{"compound": "trigonal As1 B5 Ga1 N5", "space_group": "P3m1", "method": "PET-OMat-S (machine-learned potential)", "remark": "doubtful: it includes the strain energy of another functional's geometry", "E_form [eV/atom]": -0.28}
{"compound": "MnP-type CoAs", "system": "(001) in-plane biaxial strain of +3%", "method": "PBE", "net magnetization [μB/atom]": 0.03}
{"compound": "Al4Hf3C6", "space_group": "R-3m", "system": "+0.75% biaxial strain in the (0001) plane", "method": "PET-OMat-S (machine-learned potential)", "cell volume per atom [Å3/atom]": 12.1}
{"compound": "monoclinic Al1 Ga2 P3", "space_group": "Cc", "method": "PBEsol", "calculated band gap [eV]": 1.48}
{"compound": "α-GeSe", "space_group": "Pnma", "system": "[001] axis strained by -4.5%, remaining dimensions unchanged", "method": "MS2", "remark": "doubtful: the gap is so narrow that the bands may be inverted", "directionally averaged hole effective mass (harmonic mean) [mₑ]": 0.244}
{"compound": "trigonal In1 N3 Y2", "space_group": "P3̄m1", "system": "at the lattice parameters of Sc₂InN₃", "method": "PBEsol", "calculated band gap [eV]": 1.02}
{"compound": "rhombohedral Al1 As2 In4 P3", "space_group": "R3m", "system": "(0001) in-plane biaxial strain of -0.8%", "method": "r2SCAN+rVV10", "calculated band gap [eV]": 0.69}
{"compound": "orthorhombic F2 O2 W1", "space_group": "Pmc2₁", "system": "(100) in-plane biaxial strain of +2%", "method": "rev-vdW-DF2", "remark": "doubtful", "directionally averaged hole effective mass (harmonic mean) [mₑ]": 1.905}
{"compound": "cubic Cu1 Ga1 Mn1 Pt1", "space_group": "F4̄3m", "method": "PET-OMat-S (machine-learned potential)", "lowest optical phonon frequency at Γ (imaginary shown as negative) [cm⁻¹]": 103.1}
{"compound": "monoclinic ordered Hf₀.₂₅Ti₀.₇₅O₂", "space_group": "Cm", "method": "GFN1-xTB (tight binding)", "cell volume per atom [Å3/atom]": 11.3}
{"compound": "orthorhombic As1 Ga3 Sb2", "space_group": "Imm2", "method": "PBEsol", "cell volume per atom [Å3/atom]": 26.7}
{"compound": "orthorhombic ordered Hf₀.₅Ti₀.₅Si₂", "space_group": "F222", "method": "MACE-MPA-0 (machine-learned potential)", "cell volume per atom [Å3/atom]": 15.2}
{"compound": "hexagonal K1 O4 Si1 V1", "space_group": "P6₃", "method": "r²SCAN", "maximum site-projected spin moment [Bohr magnetons]": 1.820}
{"compound": "cubic Cd1 Fe4 O8 Zn1", "space_group": "F4̄3m", "method": "MACE-MPA-0 (machine-learned potential)", "remark": "not the ground state", "lowest optical phonon frequency at Γ (imaginary shown as negative) [cm⁻¹]": 124.2}
{"compound": "monoclinic Al1 B1 Ga2 N4", "space_group": "Cm", "method": "PBEsol", "E_form [eV/atom]": -0.76}
{"compound": "orthorhombic ordered Si₀.₇₅Ge₀.₂₅O₂", "space_group": "Pmmm", "method": "PET-OMat-S (machine-learned potential)", "cell volume per atom [Å3/atom]": 8.5}
{"compound": "orthorhombic As1 O6 Pb2 Ta1", "space_group": "Pmm2", "method": "PBEsol", "E_form [eV/atom]": -1.75}
{"compound": "NaAgSc2Te2Se2", "space_group": "P4/mmm", "method": "LAK", "density of states within about 0.2 eV of the Fermi energy [states/eV per atom]": 0.221}
{"compound": "monoclinic ordered GeS₀.₅Se₀.₅", "space_group": "P2₁/m", "system": "uniaxially strained by +1.5% along [010]", "experiment": "unstrained GeS0.5Se0.5 (alloy, Pnma): smallest direct gap 1.38 eV (polarised absorption and photoreflectance)", "method": "rev-vdW-DF2", "calculated direct band gap [eV]": 1.017}
{"compound": "monoclinic Co3 Ni1 Si8", "space_group": "C2/m", "system": "uniaxially strained by -1.2% along [001]", "method": "r2SCAN+rVV10", "density of states within about 0.4 eV of the Fermi energy [states/eV per atom]": 0.246, "total energy per atom referenced to zero strain [meV/atom]": 1.252, "uniaxial normal stress (compression negative) [GPa]": -2.743}
{"compound": "HgAl2CSi", "space_group": "P3m1", "system": "at 3 GPa", "method": "r²SCAN", "theoretical density [g/cm3]": 5.702, "average distance from each atom to its closest neighbor [Å]": 2.288, "average of the 9 shortest interatomic distances from the Hg site [Å]": 3.220}
{"compound": "MoCoSi", "space_group": "F-43m", "method": "MS2", "cell volume per atom [Å3/atom]": 13.9}
{"compound": "Li4GeO4", "space_group": "P-1", "experiment": "Li4GeO4 (Cmcm): highest zone-centre phonon 763 cm⁻¹ (powder, Raman at room temperature)", "method": "MACE-MPA-0 (machine-learned potential)", "remark": "without LO-TO splitting", "maximum zone-center phonon frequency (no LO-TO splitting) [cm⁻¹]": 728}
{"compound": "monoclinic Co8 K4 Sn1", "space_group": "C2/m", "method": "PBE", "calculated k-mesh bandgap (can be wider than the actual bandgap, values under 0.1 eV given as 0) [eV]": 0.00}